| compound | symmetry | method | result | observed |
|---|---|---|---|---|
| CrV2WN4 | P-6m2 | PET-OMat-S (machine-learned potential) | formation enthalpy -0.8 eV/atom | - |
| C7H9N | Fdd2 | rVV10 | average volume per atom 9 Å^3/atom | volume = 9.48 Å³/atom (120 K, diffraction) |